Calculated properties

[hybrid DFT (HSE06)] cubic cobalt sulfoantimonide [P2₁3]: calculated energy gap = 1.40 eV [lab value: CoSbS (pararammelsbergite type, Pbca): band gap 0.5 eV (thermal gap, from data above 600 K, resistivity vs temperature)]
[vdW-DF-cx] ScSe [P63/mmc]: calculated energy gap = 0.00 eV
[DFT-PBEsol] tetragonal GaN₆Sc₂Y₃ [P4/mmm], at the lattice parameters of Y₃Sc₂InN₆: calculated energy gap = 0.18 eV
[hybrid DFT (HSE06)] hexagonal C₂VZr [P6₃/mmc]: calculated energy gap = 0.00 eV
[DFT-PBEsol] tetragonal ordered Sn₀.₂₅Ge₀.₅Si₀.₂₅Te₂ [P-4]: calculated energy gap = 0.18 eV
[AM05] tetragonal CuGa₃P₂S₂ [P-4m2]: calculated energy gap = 0.76 eV
[DD-PBE0] tetragonal BaClF [P4/nmm]: calculated energy gap = 8.19 eV
[GW (G0W0@HSE06)] tetragonal Ga₂SrTe₄ [I422]: calculated energy gap = 1.46 eV [lab value: Ga2SrTe4 (I4/mcm): band gap 0.93 eV (powder, 295 K, diffuse reflectance)]
[hybrid DFT (HSE06)] tetragonal Ag₅ScSr [I-4m2]: calculated energy gap = 0.00 eV
[DFT (r2SCAN)] Cd2PdCuP2 [P-6m2]: calculated energy gap = 0.00 eV
[TPSSh] trigonal tricalcium dinitride [P-3m1], -2.4% equibiaxial strain in (10-10): calculated energy gap = 2.35 eV [lab value: unstrained Ca3N2 (α, anti-bixbyite, Ia-3): band gap 1.55 eV]
[DFT-PBEsol] cubic Ba₂IrO₆ [Fm-3m]: calculated energy gap = 0.00 eV
[HSEsol] orthorhombic Be₂Cd₃STe₄ [Imm2]: calculated energy gap = 1.69 eV
[r2SCAN+D3(BJ)-ATM] rhombohedral Mo₂O₆TiV [R3], +2.4% equibiaxial strain in (0001): calculated energy gap = 0.00 eV
[mTASK] trigonal O₆PbRaTe [P312]: calculated energy gap = 3.05 eV
[hybrid DFT (HSE06)] orthorhombic Al₂BaMgSi [Imm2]: calculated energy gap = 0.00 eV
[r2SCAN+SOC] WTi4 [C2/m]: calculated energy gap = 0.00 eV
[hybrid DFT (HSE06)] Cd2Zn3Se3Te2 [R3m], +1% biaxial strain in the (11-20) plane, other dimensions held: calculated energy gap = 0.85 eV
[r2SCAN+D4] magnesite (MgCO3) [R-3c], at 5 GPa: calculated energy gap = 5.79 eV
[PBEsol+SOC] tetragonal CeClTe [P4/nmm]: calculated energy gap = 0.00 eV
[LDA (VWN)] cubic chromium monocarbide [Fm-3m]: calculated energy gap = 0.00 eV
[hybrid DFT (HSE06)] tetragonal Al₃Ni₂Pd [P4/mmm]: calculated energy gap = 0.00 eV
[LAK] orthorhombic ordered NbAs₀.₂₅P₀.₇₅ [Pmm2], -1.5% equibiaxial strain in (001): calculated energy gap = 0.00 eV
[HISS] orthorhombic ordered In₀.₂₅Ga₀.₇₅Sb₀.₅As₀.₅ [Amm2]: calculated energy gap = 0.56 eV